Calculated properties

formula & symmetry & system & theory & remark & result & expt. \\
\hline
GeZrO4 & Pmn21 & - & r²SCAN & - & average volume per atom 11.1 Å³/atom & GeZrO4 (I41/a): volume = 10.41 Å³/atom (diffraction) \\
NbSn2InO6 & P4/mmm & - & PBE & - & me* 0.43 m_0 & - \\
Si2N2O & Cmc21 & biaxial ε∥ = +3%, (010) plane & PBE & - & me* 0.44 m_0 & - \\
WZrN2 & P-3m1 & - & revTPSS & - & density of electronic states g(E) within roughly 0.2 eV on either side of the Fermi level 0.271 states/eV per atom; avg. Fermi velocity vF 3.989 10⁵ m/s & - \\
AuCu2Br3 & P3m1 & - & LDA & - & ΔHf -0.32 eV atom⁻¹ & - \\
ordered W0.5Mo0.5Te2 & - & 2D sheet, +1.5% uniaxial strain along the shortest lattice vector & PBE & - & in-plane transverse strain -0.312 % & - \\
K2NiF4-type Ca2GeO4 & I4/mmm & under 15 GPa & r²SCAN & - & calculated band gap 4.94 eV & - \\
Ba2ZnWO6 & Fm-3m & +2.4% uniaxial strain along [110], other dimensions held & WC & - & direction-averaged hole mass mh (harmonic mean) 1.562 m_0; E(ε) − E(0) 5.301 meV per atom; tension-positive uniaxial stress 5.259 GPa & - \\
ordered SnSSe0.5Te0.5 & P3m1 & biaxial ε∥ = -1%, (0001) plane & RPBE+D3 & - & density of electronic states g(E) within roughly 0.2 eV on either side of the Fermi level 0.241 states/eV per atom & - \\
AlScO3 & Cm & - & PBE & - & ΔHf -3.14 eV atom⁻¹ & - \\
NbZr2N3 & C2/c & - & PW91 & doubtful: it includes the strain energy of another functional's geometry & ΔHf -1.75 eV atom⁻¹ & - \\
KO3Br & R3m & shear strain of +3% between the [0001] and [11-20] directions & r²SCAN & - & me* 0.71 m_0 & - \\
Sn3AlV12 & Pmmm & - & r²SCAN & - & a-axis lattice constant 4.914 angstrom; length of lattice vector b 4.934 angstrom; lattice constant c 9.724 angstrom; mass density 7.004 g/cm³; average nearest-neighbor distance ⟨dNN⟩ 2.477 angstrom; d_min(V–first shell) 2.259 angstrom & - \\
ordered In0.5Al0.5P0.5Sb0.375As0.125 & R3m & biaxial ε∥ = +1%, (0001) plane & AM05 & - & E(ε) − E(0) 2.055 meV per atom; average in-plane stress (tensile positive) 1.257 GPa & - \\
alpha-SnO & - & - & PBE+D3(BJ) & - & a-axis lattice constant 3.838 angstrom; lattice constant c 4.746 angstrom; mass density 6.400 g/cm³; average nearest-neighbor distance ⟨dNN⟩ 2.243 angstrom; d_min(Sn–first shell) 2.243 angstrom; longest Sn–X distance (X = first-shell neighbor) 2.243 angstrom & a = 3.79, c = 4.83 Å (romarchite), density = 6.45 g/cm³ (given as specific gravity) \\
ordered In0.25Ga0.75Se & P3m1 & biaxial ε∥ = -1%, (0001) plane & PBE+D3(BJ) & without LO-TO splitting & highest-frequency Γ mode without LO–TO splitting 301 cm^-1 & - \\
zinc-blende FeN & F-43m & - & PBEsol & without LO-TO splitting & highest-frequency Γ mode without LO–TO splitting 650 cm^-1 & - \\
ordered Sn0.5Ge0.5TiO4 & Pmmm & -0.8% strain applied along the [001] axis & PBE+U & - & calculated band gap 1.75 eV & - \\
2H delafossite GaCuO2 & - & biaxial ε∥ = +1%, (0001) plane & HSE06+D3(BJ)-ATM & - & calculated minimum vertical band gap 3.425 eV & GaCuO2 (Pna21): optical gap = 1.47 eV (at an unstated temperature, by diffuse reflectance, on a powder) \\
BiSbCl6 & - & 2D sheet & WC & - & electron affinity (EA) 4.24 eV & - \\
TiPbO3 & P4mm & - & GLLB-SC & doubtful & me* 0.92 m_0 & - \\
Al2CS & R3m & - & PBE & without LO-TO splitting & highest-frequency Γ mode without LO–TO splitting 717 cm^-1 & - \\
Nb2TaS6 & - & 2D sheet, lattice fixed to that of TaNb2Se6 & PBEsol & - & density of electronic states g(E) within roughly 0.2 eV on either side of the Fermi level 0.565 states/eV per atom & - \\
ordered Se1.5S5.5As & P-1 & -1.6% strain applied along the [001] axis & PBE+D3(BJ) & - & average volume per atom 22.2 Å³/atom & - \\
rutile-type ZnF2 & - & - & PBE & - & me* 0.43 m_0 & - \\
AsI3 & R-3 & -1% strain applied along the [1-100] axis & rev-vdW-DF2 & - & calculated band gap 1.90 eV & unstrained AsI3 (R-3): band gap = 2.08 eV (293 K, indirect, optical absorption) \\
low-temperature Sn2Ni3 & - & biaxial ε∥ = -1%, (001) plane & PBEsol & - & average volume per atom 14.5 Å³/atom & - \\
CdCuAg & Imma & - & MACE-MPA-0 (machine-learned potential) & - & G_VRH 25.32 GPa; Hill-averaged Young's modulus 68.47 GPa & - \\
Cr6Ca2P5 & I4/mmm & - & PBE & - & average volume per atom 15.4 Å³/atom & - \\
HgK2As & P63/mmc & - & PET-MAD-S 1.6 (machine-learned potential) & - & average volume per atom 31.5 Å³/atom & - \\
EuSr3Si8 & R32 & - & r²SCAN & - & largest atomic spin magnetic moment 6.853 μ_B & - \\
AlGaZn & R-3m & - & RPBE & - & density of electronic states g(E) within roughly 0.2 eV on either side of the Fermi level 0.328 states/eV per atom & - \\